SevenNet-0 (machine-learned potential) predicts that $\mathrm{Vac_{Sc}}^{0}$ in Sc-Hf-Pt-Pd compound ScHfPtPd (space group F$\bar{4}$3m, cubic) (relative to the pure elements, supercell of 32 atoms) has a formation enthalpy of 1.58 eV.

EAM (force field) gives Ta3Mo8 (space group C2/m) a volume per atom of 16.2 Å³/atom.

SevenNet-l3i5 (machine-learned potential) predicts that N substituting for O (site 2 of 3) in HgZn3O4 (space group Pmn21) (1 in 16) has a ΔE$_{sub}$ of 3.78 eV.

HSE12s gives the (110) surface of Cs2ThH2S4 (space group P-1) (6.5 Å film) a theoretical VBM–CBM gap of 3.44 eV.

BEEF-vdW predicts that the (1 1 0) surface plane of Ge$_{4}$C (space group C2/m, monoclinic) (10.8 Å thick layer) (remark: doubtful) has a work function φ of 4.49 eV.

DFT-PBEsol gives Y4Hf3 (space group I4/mmm) a DOS within ~0.4 eV of E$_{F}$ of 1.483 states/eV per atom.

optB86b-vdW gives a neutral Ag vacancy (site 3 of 3) in Ag2SnSe3 (space group Fdd2) (24-atom cell) a theoretical electronic gap between occupied and empty levels of 0.000 eV.

DFT-r2SCAN predicts that the (10$\bar{1}$0) surface plane of Mg-Y-Au-Cu compound Mg$_{3}$Y$_{3}$Au$_{2}$Cu (space group P$\bar{6}$2m, hexagonal) (13.0 Å thick layer) has an average nearest-neighbor distance of 2.837 Å, a film thickness (nucleus to nucleus) of 11.61 Å and a minimum interatomic distance of 2.673 Å.

DFT-HSE06 gives a neutral Cu-on-Al antisite (next to 3 Al, 7 Cu and 1 Ru) in RuCu4Al5 (space group Cm) (30-atom cell) a DOS within ~0.4 eV of E$_{F}$ of 0.287 states/eV per atom.

DFT-HSE06 predicts that ScGeBiTe$_{4}$ (space group R3m, rhombohedral) has a theoretical VBM–CBM gap of 1.11 eV.

HISS gives the (11$\bar{2}$0) surface plane of BaMgAsH (space group P3m1, trigonal) (9.0 Å thick layer) (remark: doubtful: it includes the strain energy of another functional's geometry) a surface energy of 0.74 J m⁻².

r²SCAN+rVV10 predicts that a neutral H interstitial in CaScPt2Al (space group I-4m2) (25-atom cell, from the pure elements) (remark: doubtful: it includes the strain energy of another functional's geometry) has a formation enthalpy of -0.08 eV.

DFT-r2SCAN gives zirconium titanium boride (ZrTiB) (space group Cm, monoclinic) a ΔH$_{f}$ of -0.47 eV atom⁻¹.

r²SCAN+rVV10 gives $\mathrm{Vac_{Mn}}^{0}$ (site 1 of 2) in alpha-dimanganese trioxide (space group Ia$\bar{3}$, cubic) (O-rich environment, 40 atoms per supercell) a formation enthalpy of -1.50 eV.

DFT-PBEsol gives $\mathrm{Fe_{Ir}}$ in manganese iridium cobalt germanide (MnIrCoGe) (space group F$\bar{4}$3m, cubic) (sublattice concentration 1/8) a ΔE$_{sub}$ of -0.12 eV.

DFT-r2SCAN predicts that GeBi$_{2}$Te$_{4}$ (space group I$\bar{4}$m2, tetragonal) has a crystallographic density D$_{x}$ of 7.065 g/cc, an average nearest-neighbor distance of 3.046 Å, an a of 6.205 Å, a cell parameter along the c axis of 12.22 Å and a mean nearest-neighbour (NN) distance of bismuth for a coordination number of 6 of 3.114 Å. Experiment gives GeBi2Te4 (hexagonal, R-3m) a density of 7.54 g/cm³.

DFT-r2SCAN predicts that the (3 1 1) surface plane of Sr-Rh compound Sr$_{2}$Rh (space group Fm$\bar{3}$m, cubic) (10.9 Å thick layer) (remark: doubtful: the cells may differ in a second way, such as a distortion that only some of them made, so their differences needn't come from the stated change) has a surface energy of 0.59 J m⁻².

DFT-r2SCAN predicts that a neutral Pd-on-Ni antisite in ScPdNi4 (space group F-43m) (24-atom cell) has an avg. 1NN radial relaxation around the defect (+ outward, − inward) of 0.064 Å and a largest displacement magnitude among host-lattice atoms of 0.079 Å.

r²SCAN+rVV10+SOC predicts that $\mathrm{Cr_{Ta}}$ in 1T-tantalum(IV) sulfide (doped with 11.1% chromium) has a DOS within ~0.4 eV of E$_{F}$ of 0.416 states/eV per atom, a net spin magnetic moment per cell of 2.44 μB, a maximum local spin moment of 2.740 μB and a maximum absolute site-resolved orbital moment m$_{orb}$ of 0.004 μB.

DFT-PBEsol predicts that $\mathrm{Si_{Al}}$ (site 1 of 2) in ordered Hf$_{0.5}$Zr$_{0.5}$PdCuAl (space group P$\bar{4}$m2, tetragonal) (sublattice concentration 1/8) has a ΔE$_{sub}$ of 0.32 eV.

rev-vdW-DF2 predicts that Pb substituting for In (next to 3 Ag and 9 In) in Ag3In4Sn (space group P3m1) (1 in 16) (remark: doubtful: it includes the strain energy of another functional's geometry) has a ΔE$_{sub}$ of 0.23 eV.

PET-OMAD-S (machine-learned potential) gives Cu$_{4}$Ag$_{2}$PdIn$_{3}$Sn$_{2}$ (space group Pm, monoclinic) a volume per atom of 19.0 Å³/atom.

AM05 gives La4GeP2Se (space group P2/m) a DOS within ~0.4 eV of E$_{F}$ of 0.339 states/eV per atom.

MACE-MPA-0 (machine-learned potential) gives ScHf$_{3}$C$_{2}$S$_{2}$ (space group P3m1, trigonal) a volume per atom of 15.0 Å³/atom.

DFT-HSE06 predicts that hexagonal β-CuCNS has a theoretical largest gap near E$_{F}$ of 3.496 eV and a theoretical electronic gap between occupied and empty levels of 3.496 eV. Experiment gives it a band gap of 3.6 eV.

DFT-r2SCAN gives the (1 0 0) surface plane of Sc$_{2}$SbSe (space group Pnma, orthorhombic) (16.9 Å thick layer) a work function φ of 4.19 eV.

DFT-r2SCAN gives Ge substituting for Si in YbOs2Si2 (space group I4/mmm) (1 in 10) a DOS within ~0.4 eV of E$_{F}$ of 0.438 states/eV per atom.

B3LYP predicts that $\mathrm{N_{O}}$ in AcOH (space group F$\bar{4}$3m, cubic) (sublattice concentration 1/8) has a theoretical largest gap near E$_{F}$ of 2.957 eV, a theoretical electronic gap between occupied and empty levels of 1.589 eV, a net spin magnetic moment per cell of 1 μB and a maximum local spin moment of 0.562 μB.

DFT-r2SCAN predicts that the (1 1 0) surface plane of gadolinium platinum silicide (GdPtSi) (space group I4$_{1}$md, tetragonal) (11.6 Å thick layer) (remark: doubtful: it includes the strain energy of another functional's geometry) has a surface energy of 1.37 J m⁻².

DFT-r2SCAN gives Mn2ZnC (space group P63/mmc) a volume per atom of 11.3 Å³/atom.

r²SCAN-L predicts that the (0001) surface plane of trimagnesium dibismuthide (space group R$\bar{3}$c, rhombohedral) (11.5 Å thick layer) has a CBM depth below vacuum of 4.37 eV.

rSCAN predicts that ordered Sc$_{0.75}$Ga$_{0.25}$N (space group C2/c, monoclinic) has a theoretical VBM–CBM gap of 1.06 eV.